Simulation summary

Pt$_{2}$Er Laves phase by GGA-PBE => atomic volume 18.7 A^3/atom [experiment: volume = 18.11 Å³/atom (diffraction)]
L12 LaPd3 [Pm-3m] by PBE+D3 => atomic volume 18.1 A^3/atom [experiment: volume = 18.89 Å³/atom (diffraction)]